First-principles data

Calculations on pyrite-type platinum diantimonide with PBEsol yield a Poisson's ratio (Hill average) of 0.281, a longitudinal speed of sound in a polycrystal of 4.354 km/s, a transverse speed of sound in a polycrystal of 2.402 km/s and an elastic Debye temperature of 282.4 K. As measured, PtSb2 (Pa-3) has a Debye temperature of 325 K (single crystal, 300 K, calorimetric, approximate, n-type, n = 2.26e18 cm-3 at 77 K, heat capacity).
With vdW-DF-cx, we obtain for GeHfO₃ (No. 221) a Poisson's ratio (Hill average) of 0.306, a longitudinal speed of sound in a polycrystal of 6.229 km/s, a transverse speed of sound in a polycrystal of 3.292 km/s and an elastic Debye temperature of 461.0 K.
Calculations on CdSn3Te4 (Pm-3m) with PET-OMat-S (machine-learned potential) yield a Poisson's ratio (Hill average) of 0.275, a longitudinal speed of sound in a polycrystal of 3.255 km/s, a transverse speed of sound in a polycrystal of 1.813 km/s and an elastic Debye temperature of 189.7 K.
Calculations on AlInO₃ (No. 221) with LDA yield a Poisson's ratio (Hill average) of 0.302, a longitudinal speed of sound in a polycrystal of 7.150 km/s, a transverse speed of sound in a polycrystal of 3.805 km/s and an elastic Debye temperature of 594.9 K.
With r2SCAN+D4, we obtain for As (Pm-3m) a Poisson's ratio (Hill average) of 0.276, a longitudinal speed of sound in a polycrystal of 4.835 km/s, a transverse speed of sound in a polycrystal of 2.688 km/s and an elastic Debye temperature of 331.0 K. Experiment gives As (phase not stated) a Debye temperature of 282 K (low temperature limit).
With PBE, we obtain for cubic lanthanum aluminium oxide (No. 221) a Poisson's ratio (Hill average) of 0.226, a longitudinal speed of sound in a polycrystal of 7.528 km/s, a transverse speed of sound in a polycrystal of 4.478 km/s and an elastic Debye temperature of 662.0 K.
Calculations on zinc blende cadmium(II) telluride (No. 216) with LDA yield a Poisson's ratio (Hill average) of 0.349, a longitudinal speed of sound in a polycrystal of 3.338 km/s, a transverse speed of sound in a polycrystal of 1.608 km/s and an elastic Debye temperature of 168.5 K. Experimentally, it has a Poisson's ratio of 0.41 (zincblende), a longitudinal speed of sound of 3.08 km/s, a transverse speed of sound of 1.7 km/s (zincblende, 300 K) and a Debye temperature of 158 K.
Calculations on MgO₂Zn (No. 166) with PBE (remark: doubtful) yield a Poisson's ratio (Hill average) of 0.292 and a longitudinal speed of sound in a polycrystal of 7.140 km/s.
With PBE, we obtain for BaO₆PbS (No. 216) a Poisson's ratio (Hill average) of 0.359, a longitudinal speed of sound in a polycrystal of 4.652 km/s, a transverse speed of sound in a polycrystal of 2.179 km/s and an elastic Debye temperature of 290.9 K.
With LAK, we obtain for GaP (F-43m) (on the lattice of GaAs) a Poisson's ratio (Hill average) of 0.105, a longitudinal speed of sound in a polycrystal of 5.627 km/s, a transverse speed of sound in a polycrystal of 3.737 km/s and an elastic Debye temperature of 422.6 K. In experiments on unstrained GaP (F-43m), the Poisson's ratio is 0.31 (single crystal), the longitudinal speed of sound is 6.32 km/s (298 K) and the transverse speed of sound is 3.75 km/s. In experiments on unstrained GaP (zincblende, F-43m), the Debye temperature is 456 K.
Calculations on cubic perovskite magnesium titanium trioxide with SCAN yield a Poisson's ratio (Hill average) of 0.290, a longitudinal speed of sound in a polycrystal of 9.674 km/s, a transverse speed of sound in a polycrystal of 5.261 km/s and an elastic Debye temperature of 784.3 K. In the lab, MgTiO3 (R-3) shows a Debye temperature of 687 K (from elastic constants, from the density and sound velocities measured by Liebermann). In the lab, MgTiO3 (ilmenite structure, R-3) shows a longitudinal speed of sound of 8.38 km/s (polycrystal) and a transverse speed of sound of 4.49 km/s (polycrystal).
With RPBE, we obtain for rock salt lithium bromide a Poisson's ratio (Hill average) of 0.264, a longitudinal speed of sound in a polycrystal of 3.491 km/s, a transverse speed of sound in a polycrystal of 1.978 km/s and an elastic Debye temperature of 233.2 K. Measurements on it find a Poisson's ratio of 0.256 (298 K, isotropic value quoted from compiled elastic data), a longitudinal speed of sound of 3.62 km/s (at 298 K), a transverse speed of sound of 2.059 km/s (rock salt, 300 K, Hill average of single-crystal elastic constants, ultrasonic pulse) and a Debye temperature of 249 K (NaCl structure, 298 K, from elastic constants, from room-temperature elastic constants).
With PBEsol, we obtain for NaCl-type scandium monoarsenide a Poisson's ratio (Hill average) of 0.241, a longitudinal speed of sound in a polycrystal of 5.830 km/s, a transverse speed of sound in a polycrystal of 3.407 km/s and an elastic Debye temperature of 415.8 K.
Calculations on cubic perovskite O₃SnTi with PBEsol yield a Poisson's ratio (Hill average) of 0.292, a longitudinal speed of sound in a polycrystal of 7.259 km/s, a transverse speed of sound in a polycrystal of 3.938 km/s and an elastic Debye temperature of 573.5 K.
Calculations on GeSiO3 (Pm-3m) with revPBE yield a Poisson's ratio (Hill average) of 0.246, a longitudinal speed of sound in a polycrystal of 8.329 km/s, a transverse speed of sound in a polycrystal of 4.836 km/s and an elastic Debye temperature of 751.8 K.
Calculations on cubic tripotassium bismuthide with r2SCAN yield a Poisson's ratio (Hill average) of 0.263.